Simulation summary

| Crystal | Symmetry | Case | Method | Remark | Result | measured |
|---|---|---|---|---|---|---|
| SrCa2Cr3Ni3P6 | F222 | at 9 GPa | DFT-LDA | - | D(E) averaged from about 0.4 eV below to about 0.4 eV above EF 0.596 states/eV per atom | - |
| Ti3NbMn4 | Fmmm | - | DFT (PBEsol) | - | D(E) averaged from about 0.4 eV below to about 0.4 eV above EF 1.030 states/eV per atom | - |
| Ir2Ga5 | C2/c | -3% uniaxial strain along [010], other dimensions held | HSE06 hybrid DFT | - | D(E) averaged from about 0.4 eV below to about 0.4 eV above EF 0.135 states/eV per atom; elastic strain energy 11.21 meV/atom; longitudinal stress in uniaxial tension (+) or compression (−) -7.623 GPa | - |
| Co | P4132 | -1.2% biaxial strain in the (001) plane | DFT (PBEsol) | - | D(E) averaged from about 0.4 eV below to about 0.4 eV above EF 1.046 states/eV per atom; spin polarization P close to the Fermi level -62.90 %; maximum local spin moment 1.697 Bohr magnetons; elastic strain energy 3.401 meV/atom; average of the two in-plane principal stresses (tension taken as positive) -4.438 GPa | unstrained Co (P63/mmc): ordered moment 1.71 μB (powder, for Co) |
| W3VS6Se2 | P3m1 | at 4 GPa | DFT-LDA | - | D(E) averaged from about 0.4 eV below to about 0.4 eV above EF 0.208 states/eV per atom; spin polarization P close to the Fermi level -4.09 %; maximum local spin moment 0.346 Bohr magnetons | - |
| MoZrTi2O8 | P422 | at 4.5 GPa | DFT (PBEsol) | - | D(E) averaged from about 0.4 eV below to about 0.4 eV above EF 0.237 states/eV per atom; spin polarization P close to the Fermi level 43.08 %; maximum local spin moment 1.502 Bohr magnetons | - |
| orthorhombic URe2 | - | +1% biaxial strain in the (001) plane | DFT (PBEsol) | - | D(E) averaged from about 0.4 eV below to about 0.4 eV above EF 1.632 states/eV per atom; elastic strain energy 3.612 meV/atom; average of the two in-plane principal stresses (tension taken as positive) 3.118 GPa | - |
| Cu2VTe3 | P21/m | - | DFT-LDA | - | D(E) averaged from about 0.4 eV below to about 0.4 eV above EF 0.553 states/eV per atom; spin polarization P close to the Fermi level 68.74 %; maximum local spin moment 1.270 Bohr magnetons | - |
| Ag12Ga3Au | Fmm2 | - | DFT (PBEsol) | doubtful: the average over energy may be far from the value at the Fermi level itself, and can even change the other way | D(E) averaged from about 0.4 eV below to about 0.4 eV above EF 0.289 states/eV per atom | - |
| BaSr3Au4Sn4 | C2/m | - | WC | - | D(E) averaged from about 0.4 eV below to about 0.4 eV above EF 0.578 states/eV per atom | - |
| Ta8Co2AlGa | P422 | -3% biaxial strain in the (001) plane | DFT (PBEsol) | - | D(E) averaged from about 0.4 eV below to about 0.4 eV above EF 0.767 states/eV per atom; elastic strain energy 39.89 meV/atom; average of the two in-plane principal stresses (tension taken as positive) -13.69 GPa | - |
| Nb2CN | P-3m1 | +1.5% biaxial strain in the (10-10) plane | rev-vdW-DF2 | - | D(E) averaged from about 0.4 eV below to about 0.4 eV above EF 0.409 states/eV per atom | - |
| SnSiNi6Ge4 | P6/mmm | - | WC | doubtful | D(E) averaged from about 0.4 eV below to about 0.4 eV above EF 0.579 states/eV per atom | - |
| MoRu4Al3 | Cmmm | Cmmm order with 33% unlike pairs | SCAN+rVV10 | - | D(E) averaged from about 0.4 eV below to about 0.4 eV above EF 0.356 states/eV per atom | - |
| TaInF3 | Pm-3m | - | TASK | doubtful: a missing or small moment may come from starting with too little spin, or none | D(E) averaged from about 0.4 eV below to about 0.4 eV above EF 1.078 states/eV per atom | - |
| NbTa2W8 | C2/m | - | HSE06 hybrid DFT | - | D(E) averaged from about 0.4 eV below to about 0.4 eV above EF 0.350 states/eV per atom | - |